First-principles data

Formula & Space group & System & experiment & Functional & Remark & Result \\
\hline
Mn2Al3Si3O11(OH)3 & P21/m & - & - & MS2 & - & computed bandgap 3.04 eV \\
gaspéite (NiCO3) & - & - & - & vdW-DF3-opt2 & - & computed lowest direct bandgap 1.57 eV \\
rock-salt RbF & - & - & electronic permittivity = 1.93 (square of refractive index) & revPBE+D3 & - & electronic dielectric constant 2.03 \\
B2 CoAl & Pm-3m, no. 221 & - & - & r2SCANh & in its own antiferromagnetic order & net magnetization 0.00 μB per atom \\
A15 Nb3Pb & - & - & volume = 18.96 Å³/atom (diffraction) & DFT (PBE) & - & average volume per atom 19.4 A^3/atom \\
Ba4B11O20F & Cmc2_1, no. 36 & on the r2SCAN structure & - & r2SCAN0 & - & computed bandgap 7.74 eV \\
Ba2InSbSe5 & Cmc2_1, no. 36 & - & volume = 29.56 Å³/atom (153 K, diffraction) & r2SCAN0 & - & average volume per atom 30.3 A^3/atom \\
rutile-type NiF2 & - & - & band gap = 9.0 eV & optB86b-vdW & - & computed bandgap 1.25 eV \\